Compound  Symmetry  Case  measured  Theory  Remark  Volume [Å³/atom]
Au4CuIn2Sn  Pmm2  at 4 GPa  -  PET-OMat-S (machine-learned potential)  -  19.6
monoclinic Na2NiO2  #11  -  Na2NiO2 (Cmc21): volume 11.84 Å³/atom (diffraction)  vdW-DF-cx  -  12.3
tetragonal La2FeTiO6  #123  -  -  MACE-MPA-0 (machine-learned potential)  -  12.4
monoclinic ScIn3O6  #8  -  -  MACE-MPA-0 (machine-learned potential)  -  13.4
cubic CsCdCl3  #221  +1% (001) biaxial strain  unstrained CsCdCl3 (Pm-3m): volume 28.12 Å³/atom (diffraction)  PET-OMAD-S+D3(BJ) (machine-learned potential)  -  27.6
orthorhombic FeB  #62  [010] axis strained uniaxially by +2.4%  unstrained FeB (Pnma): volume 8.23 Å³/atom (300 K, diffraction)  MACE-MPA-0 (machine-learned potential)  -  7.9
cubic Ni  #225  -  volume 10.94 Å³/atom (293 K, diffraction)  DFT (PBE)  -  10.9
hexagonal ZnSe  #194  -  ZnSe (F-43m): volume 22.76 Å³/atom (diffraction)  BLYP  -  21.0
PbSi2N4  Pm  at 10 GPa  -  DFT (PBEsol)  -  11.4
orthorhombic FeCoPtNi  #47  -  -  EAM (force field)  -  11.7
cuprite Cu2O  -  +1.2% (001) biaxial strain  unstrained Cu2O (Pn-3m): volume 12.97 Å³/atom (diffraction)  PBEsol+D3(BJ)  -  12.3
trigonal ordered ReS0.5Te1.5  #164  -  -  DFT-LDA  -  21.1
rhombohedral ordered CdS0.6Se0.4  #160  -1% (11-20) biaxial strain  -  PET-MAD-S 1.6 (machine-learned potential)  -  26.5
orthorhombic TiNbN2  #74  -  -  DFT (r2SCAN)  -  10.2
rhombohedral AgNiAsCl  #160  -  -  DFT (PBE)  -  18.8
Ti2SiGe  C2/m  -  -  DFT (PBEsol)  -  14.9
orthorhombic AgAl3  #65  -  -  MACE-MPA-0 (machine-learned potential)  -  16.7
orthorhombic YAl3N4  #65  +1.5% (001) biaxial strain  -  DFT (PBE)  -  10.4
B20 CoSi  #198  -1% (001) biaxial strain  -  PET-MAD-S 1.6 (machine-learned potential)  -  10.4
vacancy-ordered double perovskite Cs2TeBr6  -  -  volume 35.71 Å³/atom (diffraction)  PET-OMAD-S (machine-learned potential)  -  35.8
orthorhombic ZnCl2  #58  -  ZnCl2 (P21/c): volume 25.10 Å³/atom (diffraction)  DFT-LDA  -  19.3
orthorhombic Ge2NCl  #31  -  -  DFT-LDA  -  16.4
orthorhombic NaH2OCl  #63  under an applied pressure of 3 GPa  -  PET-OMat-S (machine-learned potential)  -  12.9
orthorhombic MnCoPdNi  #25  -3% (001) biaxial strain  -  DFT-LDA  doubtful  11.0